{"formula": "Al2Sc6N", "sg": "#225", "case": "Ga_Al, 1 out of 8", "xc": "PET-OMAD-S (machine-learned potential)", "energy of substitution [eV]": -0.4}
{"formula": "Ir2Nb2Mg", "sg": "#127", "case": "(100) surface plane, 11.5 Å thick", "xc": "PET-OMat-S (machine-learned potential)", "E_surf [J/m²]": 2.3}
{"formula": "AsP", "case": "2D slab", "xc": "r²SCAN", "ionization potential (IP) [eV]": 6.0}
{"formula": "ordered W0.75Mo0.25", "sg": "#225", "case": "Re_W (next to 8 W), 1 out of 24", "xc": "PBEsol+DMFT", "largest paramagnetic-state d-shell local moment at long times [μB]": 0.085, "largest unscreened (instantaneous) d-shell local moment [μB]": 1.711}
{"formula": "AlCu7", "sg": "#225", "case": "Pb_Al, 1 out of 4", "xc": "PBEsol", "energy of substitution [eV]": 2.0}
{"formula": "GaAl2ZnTi2", "sg": "#10", "xc": "HSE06", "theoretical band-gap energy [eV]": 0.0}
{"formula": "Ti2Ta", "case": "(10-11) film, about 9 Å thick, with Zr for the outermost Ti", "xc": "SOGGA", "WF [eV]": 4.3}
{"formula": "Ti2SbTe2", "sg": "R-3m", "case": "sheet, 3 layers", "xc": "LDA", "WF [eV]": 5.0}
{"formula": "SnGaMn", "sg": "#139", "case": "(001) surface plane, 18.3 Å thick", "xc": "HSE06", "remark": "doubtful", "WF [eV]": 4.7}
{"formula": "lacunar spinel V4GeSe8", "case": "(001) surface plane, 10.0 Å thick", "xc": "r²SCAN", "remark": "doubtful: the result may owe much to the strain of another method's geometry", "maximum local spin moment [μB]": 1.519}
{"formula": "B20 ruthenium monosilicide", "case": "Li_Ru, 1 out of 16", "xc": "r²SCAN", "cell length a [angstrom]": 4.695, "doped-site bond distance d_avg, averaged over the 13 nearest neighbours [angstrom]": 2.666, "relative change in mean atomic volume [%]": -0.648}
{"formula": "La4PbGeI4", "sg": "C2/m", "xc": "r2SCAN+D3(BJ)", "hole effective mass (harmonic mean over directions) [mₑ]": 0.500, "mixing energy relative to La2PbI2 and La2GeI2 in the R-3m structure [meV/atom]": 7.638}
{"formula": "GaCo2Y2", "sg": "#127", "case": "V_Ga×, 30-site supercell, all Δμ = 0 relative to the elemental phases", "xc": "PBEsol", "remark": "doubtful: it relaxed to a cell whose proportions differ from the given one's by over 8%", "E_f [eV]": 2.5}
{"formula": "HfCa6S8", "sg": "#225", "case": "V_Ca×, 30-site supercell, all Δμ = 0 relative to the elemental phases", "xc": "LDA", "remark": "doubtful: it includes the strain energy of another functional's geometry", "E_f [eV]": 7.6}
{"formula": "Ga4NP2As", "sg": "#25", "case": "V_As×, 32-site supercell, all Δμ = 0 relative to the elemental phases", "xc": "mBEEF", "remark": "doubtful: it includes the strain energy of another functional's geometry", "E_f [eV]": 2.5}
{"formula": "In2AuPdZr2Mg2", "sg": "#115", "xc": "PET-OMat-S (machine-learned potential)", "mixing energy relative to MgZrPdIn and MgZrAuIn in the F-43m structure [meV/atom]": -4.493}
{"formula": "CoAl6Ge2", "sg": "P-62m", "case": "(10-10) surface, 17.2 Å film", "xc": "HSE06", "remark": "doubtful: it includes the strain energy of another functional's geometry", "E_surf [J/m²]": 0.8}
{"formula": "Nb5ZrN6", "sg": "#155", "case": "V_Zr×, 48 atoms/cell", "xc": "PBEsol+DMFT", "largest paramagnetic-state d-shell local moment at long times [μB]": 0.098, "largest unscreened (instantaneous) d-shell local moment [μB]": 1.576}
{"formula": "Sb2SeTe2", "sg": "#12", "case": "2D slab, layer count 1", "xc": "rev-vdW-DF2", "formation energy per atom [eV per atom]": -0.1}
{"formula": "AgPdPtMg", "sg": "#47", "case": "Pd_Mg×, 32-site supercell, all Δμ = 0 relative to the elemental phases", "xc": "SOGGA11", "remark": "doubtful: it includes the strain energy of another functional's geometry", "E_f [eV]": 1.9}
{"formula": "Hf4C3", "sg": "#166", "case": "(11-20) surface plane, 6.5 Å thick", "xc": "r2SCAN+SOC", "remark": "doubtful: it includes the strain energy of another functional's geometry", "E_surf [J/m²]": 3.1}
{"formula": "melilite-type CuSr2Si2O7", "xc": "PBEsol+SOC", "theoretical HOMO-LUMO gap [eV]": 0.155}
{"formula": "ZrO2", "sg": "P42/nmc", "xc": "r²SCAN", "bulk modulus K [GPa]": 190, "expt.": "ZrO2 (P21/c): bulk modulus = 187 GPa (single crystal, average of single-crystal elastic constants from Brillouin scattering)"}
{"formula": "CaIrO3 (calcium iridate)", "sg": "#63", "case": "(110) surface plane, 12.1 Å thick", "xc": "PBEsol", "E_surf [J/m²]": 1.6}